Calculated properties

ordered W0.5Mo0.5Si2 (space group Cmme), (110)-oriented surface, 7.8 Å thin film
functional: PBEsol
surface energy: 2.8 J/m²

TiTeSe, free-standing 2D crystal
functional: LDA
remark: doubtful
work function: 5.0 eV

VHfO4 (space group I41md), (110)-oriented surface, 9.5 Å thin film
functional: r2SCAN
net magnetic moment: 0.2 μB per atom

CuAuNa4P2 (space group C2/m), neutral P vacancy (VP), 32-atom cell, μi = μi(pure element)
functional: PET-OMat-S (machine-learned potential)
formation energy: 2.2 eV

AlPt, film with its surfaces parallel to the (001) planes, roughly 7 angstroms thick
functional: PBEsol
work function: 4.6 eV

PtCo2Fe (space group C2/m), (010)-oriented surface, 7.7 Å thin film
functional: LDA
density of states within about 0.2 eV of the Fermi level: 1.157 states/eV per atom
spin polarisation near the Fermi level: -55.77 %
largest spin moment on one atom: 2.853 μB

CuPt-ordered InGaP2 (space group R3m), (11-20) surface, 8.0 Å film
functional: LDA
remark: doubtful: it includes the strain energy of another functional's geometry
surface energy: 0.8 J/m²

Nb2CP MAX phase, Nb-site Zr (ZrNb), site fraction 1/16
functional: PBEsol
lattice constant a: 3.273 Å
lattice constant c: 11.56 Å
mean distance from the doped site to its 3 nearest neighbours: 2.264 Å
change in volume per atom: 0.797 %

ordered Cs0.5Rb1.5PdBiAs (space group Amm2)
functional: PBE
mean distance from Rb to its 2 nearest neighbours: 3.506 Å

rocksalt sodium fluoride
functional: PBEsol
volume: 12 Å³ per atom
experiment: volume = 12.44 Å³/atom (303 K, diffraction)

PdTiSi2 (space group Pmc21), (010)-oriented surface, 4.8 Å thin film
functional: optB88-vdW
remark: doubtful: it includes the strain energy of another functional's geometry
surface energy: 1.4 J/m²

tetragonal rutile tin(IV) oxide, (110)-oriented surface, 6.8 Å thin film
functional: RPBE
calculated smallest direct gap: 1.304 eV
experiment: bulk SnO2 (rutile, P42/mnm): band gap = 3.6 eV (single crystal)

t-hafnium dioxide, (100)-oriented surface, 7.1 Å thin film
functional: vdW-DF-cx
surface energy: 1.5 J/m²

GaSb (gallium(III) antimonide), film with its surfaces parallel to the (110) planes, ≈11 Å thick, Sb → P substitution at the outermost Sb sites
functional: HSE06@PBE
calculated smallest direct gap: 0.648 eV

MgTe (magnesium telluride) (space group P63mc), (10-10)-oriented surface, 7.9 Å thin film
functional: PBEsol
mean distance to the nearest neighbour: 2.745 Å
distance between the film's outermost nuclei: 7.240 Å
shortest distance between two atoms: 2.681 Å

WNb (space group Cmmm), (010) surface, 18.2 Å film
functional: PBE
mean distance to the nearest neighbour: 2.768 Å
distance between the film's outermost nuclei: 16.03 Å
shortest distance between two atoms: 2.685 Å